Computed values

Q: What does BLYP give for Mg<sub>6</sub>AgZn (space group I4/mmm)?
A: The volume is 21 Å³ per atom.

As measured, unstrained Cs2MgH4 (Pnma) has a volume of 23.59 Å³/atom (diffraction).
Q: What does SevenNet-l3i5+D3(BJ) (machine-learned potential) give for Cs<sub>2</sub>MgH<sub>4</sub> (space group I4/mmm) (+0.8% axial strain in the [100] direction)?
A: The volume is 19 Å³ per atom.

Task: estimate the DFT-PBEsol result for MgAuSb (space group F-43m).
Answer: volume 22 Å³ per atom

Task: estimate the DFT-r2SCAN result for MgAgCl<sub>3</sub> (space group R-3) (biaxially strained by +1.5% in the (0001) plane).
Answer: volume 23 Å³ per atom

Task: estimate the DFT-r2SCAN result for Ni<sub>2</sub>Sn (space group Fd-3m).
Answer: volume 14 Å³ per atom

Task: estimate the DFT-PBEsol result for MgCdSSe (space group P3m1) (at 4 GPa).
Answer: volume 24 Å³ per atom

Q: What does PET-MAD-S 1.6 (machine-learned potential) give for Ca4S3Se (space group P4/mmm) (at 0.5 GPa)?
A: The volume is 24 Å³ per atom.

Q: What does rVV10 give for BFCl<sub>2</sub> (space group Cmcm) (at 6 GPa)?
A: The volume is 16 Å³ per atom.

Q: What does DFT-PBEsol give for Lu2B3C (space group Imm2)?
A: The volume is 10 Å³ per atom.

Q: What does DFT-PBEsol give for CoSb2-type IrN<sub>2</sub> (biaxially strained by -1.2% in the (010) plane)?
A: The volume is 9 Å³ per atom.

Task: estimate the DFT-HSE06 result for BaTeBr (space group Immm).
Answer: volume 40 Å³ per atom

Q: What does DFT-r2SCAN give for La<sub>2</sub>Ni<sub>2</sub>I (space group P-6m2)?
A: The volume is 26 Å³ per atom.

Task: estimate the sX-LDA result for La<sub>3</sub>ScO (space group Pm-3m).
Answer: volume 26 Å³ per atom

Q: What does optB86b-vdW give for TiRu3C (space group Pm-3m)?
A: The volume is 13 Å³ per atom.

Q: What does optPBE-vdW give for YAgP (space group P-6m2)?
A: The volume is 20 Å³ per atom.

Task: estimate the MACE-MPA-0 (machine-learned potential) result for Au<sub>2</sub>In<sub>2</sub>SnSb (space group P-4m2).
Answer: volume 26 Å³ per atom

Task: estimate the DFT (LDA) result for Ag<sub>2</sub>HfBr<sub>6</sub> (space group P-31m).
Answer: volume 27 Å³ per atom

Experiment gives ZnAl2O4 (Fd-3m) a volume of 9.44 Å³/atom (diffraction).
Q: What does MS-PBEl give for gahnite (ZnAl<sub>2</sub>O<sub>4</sub>)?
A: The volume is 10 Å³ per atom.

Experiment gives NbTe2 (C2/m) at ambient pressure a volume of 26.20 Å³/atom (diffraction).
Q: What does HSE06+D3(BJ) give for 1T-NbTe<sub>2</sub> (space group P-3m1) (at 0.5 GPa)?
A: The volume is 24 Å³ per atom.

Q: What does BLYP give for SrBiAsO<sub>6</sub> (space group P312)?
A: The volume is 15 Å³ per atom.

Task: estimate the DFT-r2SCAN result for Hf<sub>2</sub>TaV<sub>3</sub>C<sub>4</sub> (space group C2).
Answer: volume 13 Å³ per atom

Q: What does HSE12 give for InGa<sub>3</sub>AsSb<sub>3</sub> (space group R3m)?
A: The volume is 29 Å³ per atom.

Q: What does DFT-HSE06 give for Li<sub>2</sub>GaScO<sub>4</sub> (space group I-4)?
A: The volume is 12 Å³ per atom.

Task: estimate the DFT-r2SCAN result for NbPtGa (space group F-43m) (-1% uniaxial strain along [001]).
Answer: volume 18 Å³ per atom

Q: What does r2SCAN+D3(BJ)-ATM give for TiSi2C3 (space group P3m1)?
A: The volume is 11 Å³ per atom.

Task: estimate the r2SCAN+SOC result for BaSi<sub>6</sub>N<sub>8</sub>O (space group Imm2) (at 3 GPa).
Answer: volume 12 Å³ per atom

Q: What does HSE12s give for SnSi<sub>3</sub> (space group R-3m)?
A: The volume is 23 Å³ per atom.

Task: estimate the OFR2 result for Ag4InBi3Sb4 (space group Pm) (remark: doubtful: it relaxed to a cell whose proportions differ from the given one's by over 8%).
Answer: volume 25 Å³ per atom

In the lab, unstrained AuCu (P4/mmm) shows a volume of 14.39 Å³/atom (diffraction).
Q: What does rMS-RPBEl give for L10 AuCu (+2% axial strain in the [100] direction)?
A: The volume is 14 Å³ per atom.

Measurements on TiPd3 (Pm-3m) find a volume of 13.94 Å³/atom (diffraction).
Q: What does optB86b-vdW give for L12 TiPd<sub>3</sub>?
A: The volume is 15 Å³ per atom.

Q: What does DFT-r2SCAN give for Zr<sub>2</sub>TaN<sub>3</sub> (space group Immm)?
A: The volume is 12 Å³ per atom.

Q: What does SOGGA give for Sc<sub>2</sub>PdPtZn (space group Cm)?
A: The volume is 18 Å³ per atom.